First-principles data

Calculations on thallium monoiodide (P63/mmc) with HSE06 yield a calculated smallest direct gap of 3.43 eV. When TlI (Cmcm) is measured, the band gap is 2.8 eV.
With r2SCANh, we obtain for SrPbTi2O6 (P4mm) a calculated smallest direct gap of 3.35 eV, a density ρ of 6.62 g/cm^3 and an E_hull (compound itself excluded from the hull) of 10 meV/atom.
With r2SCAN+rVV10, we obtain for Li10Tl2S7 (R3m) a calculated smallest direct gap of 0.95 eV.
Calculations on PbMg(TeO3)2 (P-3m1) with HSE06 yield a calculated smallest direct gap of 3.63 eV.
Calculations on rubidium orthovanadate (I-43m) with HSE06 yield a calculated smallest direct gap of 5.54 eV.
With HSE06, we obtain for lithium orthoplumbate (Cmcm) a calculated smallest direct gap of 3.00 eV.
Calculations on potassium aluminium molybdate (P-3m1) with HSE06 yield a calculated smallest direct gap of 5.42 eV.
Calculations on NaAu2P (I41/amd) with HSE06 yield a calculated smallest direct gap of 1.75 eV.
With HSE06, we obtain for sodium chromium oxide (I-4) a calculated smallest direct gap of 2.58 eV.
Calculations on thallium vanadium sulfide (I-43m) with HSE06 yield a calculated smallest direct gap of 2.73 eV. As measured, it has a band gap of 1.8 eV.
Calculations on iodine(III) oxide (C2) with r2SCAN+rVV10 yield a calculated smallest direct gap of 1.68 eV.
Calculations on Rb3Sb7 (R3c) with HSE06 yield a calculated smallest direct gap of 1.80 eV.
With HSE06, we obtain for Sr3PCl3 (Pm-3m) a calculated smallest direct gap of 2.48 eV.
Calculations on cubic perovskite CsHgF3 with HSE06 yield a calculated smallest direct gap of 4.74 eV and a density ρ of 6.61 g/cm^3.
Calculations on ZrPH (P-6m2) with HSE06 yield a calculated smallest direct gap of 0.11 eV.
Calculations on LiNi2FeO4 (P2/m) with HSE06 yield a calculated smallest direct gap of 2.81 eV and a density ρ of 5.69 g/cm^3.
Calculations on ditantalum pentoxide (Pmmm) with HSE06 yield a calculated smallest direct gap of 2.06 eV. Experimentally, Ta2O5 (Amm2) has a band gap of 4.0 eV (powder, diffuse reflectance).
Calculations on CsLiMnTe2 (I-4m2) with r2SCAN yield a calculated smallest direct gap of 2.38 eV.
Calculations on lithium hexafluoroaurate (R-3) with HSE06 yield a calculated smallest direct gap of 4.31 eV and a calculated Eg^SOC of 4.28 eV.
Calculations on dithallium oxide (P-3m1) with HSE06 yield a calculated smallest direct gap of 1.22 eV.
Calculations on Li3InO3 (P-31c) with HSE06 yield a calculated smallest direct gap of 4.77 eV.
With r2SCAN, we obtain for ferroelectric caesium dihydrogen phosphate a calculated smallest direct gap of 6.06 eV.
With r2SCAN+rVV10, we obtain for LiMn2Br2Cl4 (P1) a calculated smallest direct gap of 0.35 eV.
Calculations on PbSn3O8 (P21/c) with r2SCAN+rVV10 yield a calculated smallest direct gap of 0.84 eV.